* tetragonal Ir2 Pd1 (I4/mmm, #139), +1.6% biaxial strain parallel to (001), zero out-of-plane strain: PET-OMat-S (machine-learned potential) (remark: without LO-TO splitting) highest zone-center phonon 180 cm⁻¹
* GeSi2O6 (C2): MS2 formation energy -2.48 eV per atom
* CoCu3 (Cmmm), +3% biaxial strain in the (001) plane: DFT (PBEsol) magnetic moment 0.33 μB per atom
* HfPtSe4 (C2/m), -1.5% biaxial strain in the (100) plane: r2SCAN+D3(BJ) volume 23.2 Å³ per atom
* monoclinic Ba2 O6 Ru1 Sn1 (C2/m, #12): MACE-MPA-0 (machine-learned potential) (remark: without LO-TO splitting) highest zone-center phonon 565 cm⁻¹
* hexagonal Mo1 Se4 W1 (P-6m2, #187), +1.2% equibiaxial strain in (0001): GLLB-SC calculated smallest direct gap 1.508 eV; vs experiment: unstrained Mo1 Se4 W1 (alloy, P63/mmc): smallest direct gap = 1.6 eV (80 K, reflectance)
* monoclinic Au2 In2 S3 Se1 (C2, #5): DFT (PBEsol) formation energy -0.31 eV per atom
* CaF2-type NiSi$_2$: DFT (PBE) formation energy -0.34 eV per atom; vs experiment: formation enthalpy = -20.7 kcal/mol, or -0.299 eV/atom (CaF2 type)
* hexagonal Hf1 La2 N2 O2 (P-6m2, #187): DFT (PBE) electron effective mass 0.90 electron masses
* monoclinic Cd1 Mg5 O6 (Cm, #8): SevenNet-0 (machine-learned potential) volume 12.2 Å³ per atom
* MoSSe, sheet: DFT (r2SCAN) calculated smallest direct gap 1.653 eV
* NiAs-type PtSb (P6$_3$/mmc, #194), +1% equibiaxial strain in (11-20): revTPSS density of states within about 0.2 eV of the Fermi level 0.491 states/eV per atom